Simulation summary

Within LDA, 4H-ZnS [P63mc, No. 186] (-0.8% biaxial strain in the (10-10) plane) is found to have a mean atomic volume of 18.8 Å³ per atom. When unstrained ZnS (4-layer polytype, P63mc) is measured, the volume is 19.81 Å³/atom (diffraction).

BaFe2P2I2 [Immm] (+0.5% uniaxial strain along [100]) was studied in MACE-MPA-0 (machine-learned potential) (remark: doubtful: it relaxed to a cell whose proportions differ from the given one's by over 8%), where its ΔE vs. the undeformed cell equals 0.117 meV atom⁻¹ and its uniaxial stress (tension positive) equals 0.229 GPa.